Ga4AlAs5 [R3m], (11-20) surface, 4.1 Å film by DFT-r2SCAN (remark: doubtful: it includes the strain energy of another functional's geometry) → surface energy γ 0.58 J m-2
fcc La(001) surface, 15.4 Å thick film by DFT-r2SCAN → WF 2.70 eV; vs experimental value: La (phase not stated): work function = 3.3 eV (thermionic)
Al3Ti [C2/m, no. 12], Hf atom occupying a Ti lattice site (Hf_{Ti}), 1-in-6 replacement by DFT (LDA) (remark: doubtful: it includes the strain energy of another functional's geometry) → substitution energy 0.19 eV
MoS2, Cl atom occupying a S lattice site (Cl_{S}) in a sheet, 12.5% Cl substitution by DFT (LDA) (remark: doubtful) → theoretical largest gap near EF 1.154 eV
Ag2S(010) surface [Cmcm, no. 63], 14.8 Å thick film by DFT-PBE → surface energy γ 0.13 J m-2
TiWC [P3m1], (11-20) surface, 7.5 Å film by DFT-PBEsol → surface energy γ 3.61 J m-2
Pb2SSe [R-3m, no. 166], neutral Se self-interstitial (Se_{i}), 28-atom host supercell, chemical potentials taken from the elemental phases by DFT-PBE (remark: doubtful) → formation energy E_f 1.53 eV
TiSnO4 [Cmmm], (010) surface, 6.7 Å film by DFT (LDA) → surface energy γ 0.82 J m-2
Bi3SbO2S4, nanosheet by SevenNet-l3i5 (machine-learned potential) → E_mix (reference: Sb2OS2 and Bi2OS2 sheets of the same type) -30.29 meV per atom
Ni3Fe2, slab model of the (100) surface, parent-cubic {211} orientation, with a thickness of about 7 Å by DFT-PBEsol → N(E) within ~0.2 eV of EF 1.135 states/eV per atom, spin polarization near the Fermi level -70.71 %, highest spin magnetic moment among all atomic sites 2.835 μB
Ca2AsH [P4/mmm, no. 123], neutral As self-interstitial (As_{i}), 32-site supercell by DFT-PBEsol → maximum host-atom displacement 0.810 Å
Bi3Se4 [R-3m, no. 166], S atom occupying a Se lattice site (S_{Se}) (6-fold site), 25% S substitution by DFT (LDA) (remark: doubtful) → N(E) within ~0.4 eV of EF 0.333 states/eV per atom
CuPt-type GaInAs2 by DFT-PBEsol → theoretical bandgap energy 0.00 eV; vs experimental value: Ga0.5In0.5As (alloy): band gap = 0.8 eV (polycrystal, 100 K, direct, n = 5e16 to 2.5e18 cm-3, photoconductivity)
Ba3Cd2As4 [C2/m], (010) surface, 4.7 Å film by DFT-PBE → average nearest-neighbor distance ⟨dNN⟩ 2.801 Å, vertical distance between the film's topmost and bottommost nuclei 2.689 Å, shortest interatomic distance d_min 2.420 Å
Al7InSb7As [Cm] by DFT-PBEsol (remark: doubtful) → electron band mass 0.16 m_e
InSe [R3m, no. 160], nanosheet, 3-layer by PBE+D3(BJ) → VBM depth below vacuum 5.48 eV
CdPbSeTe [R3m, no. 160], Cl atom occupying a Te lattice site (Cl_{Te}), 14.3% Cl substitution by DFT-PBEsol → theoretical HOMO-LUMO gap 0.000 eV
SnMgAs2(11-20) surface [R3m, no. 160], 8.7 Å thick film by DFT-PBE → surface energy γ 0.46 J m-2
Mg4SSeTe2 [Pm, no. 6], Bi atom occupying a Se lattice site (Bi_{Se}), 1-in-4 replacement by PBE0 (remark: doubtful) → total magnetization of the cell 0.000 μB, highest spin magnetic moment among all atomic sites 0.000 μB
rhombohedral FeBiO3 by DFT-PBE (remark: not the ground state) → average nearest-neighbor distance ⟨dNN⟩ 2.053 Å
Al2PAs [Cm], Cd substituting for Al (next to 1 As and 3 P), under -3.6% of biaxial strain in the (11-20) plane ({110} on the underlying cubic axes), 1 in 18 by PET-OMat-S (machine-learned potential) → substitution energy 1.50 eV
Rb4Pd3Ni3S8 [C2], Ga substituting for Ni (site 3 of 3), 1 in 6 by DFT-PBEsol → total magnetization of the cell 0.994 μB, highest spin magnetic moment among all atomic sites 0.590 μB
NbTa2C3(110) surface [I4/mmm, no. 139], 8.9 Å thick film by PW91 (remark: doubtful: it includes the strain energy of another functional's geometry) → surface energy γ 1.55 J m-2
AlInO3(010) surface [Cc, no. 9], 6.1 Å thick film by DFT-PBE → average nearest-neighbor distance ⟨dNN⟩ 1.797 Å, vertical distance between the film's topmost and bottommost nuclei 5.323 Å, shortest interatomic distance d_min 1.705 Å
Ti2Cl3I2Br [Pm, no. 6] by PBE+D3(BJ) → average distance between I and its 2 nearest neighbours 2.789 Å, average distance between Br and its 2 nearest neighbours 2.552 Å
Zn3MgO4 [Pm, no. 6], N atom occupying an O lattice site (N_{O}) (site 4 of 8), 12.5% N substitution by SCAN → theoretical largest gap near EF 1.220 eV, theoretical HOMO-LUMO gap 0.000 eV; vs experimental value: Mg0.25Zn0.75O (alloy, wurtzite, P63mc): band gap = 3.8 eV (film, 300 K, optical absorption)
Cr2MoSi6(001) surface [C222, no. 21], 12.9 Å thick film by DFT (LDA) (remark: doubtful) → WF 4.53 eV
GeSiO4 [P2_1/c, no. 14], neutral Si vacancy (V_{Si}), 36-atom host supercell, chemical potentials taken from the elemental phases by AM05 (remark: doubtful: it includes the strain energy of another functional's geometry) → formation energy E_f 14.68 eV
CaN2, slab model of the (100) surface, thickness ≈ 9 Å by PBE+D3 → theoretical bandgap energy 0.00 eV
beta-tin Si(001) surface, 4.6 Å thick film by SevenNet-0 (machine-learned potential) → surface energy γ 0.77 J m-2; vs experimental value: Si (Fd-3m): surface energy = 1.23 J/m² ({111} implied)
B20 CoSi [P213], Au substituting for Co, 1 in 16 by DFT-PBEsol (remark: doubtful: it includes the strain energy of another functional's geometry) → substitution energy 2.89 eV
Sn2Au(001) surface [I4/mmm, no. 139], 6.5 Å thick film by WC → N(E) within ~0.2 eV of EF 0.504 states/eV per atom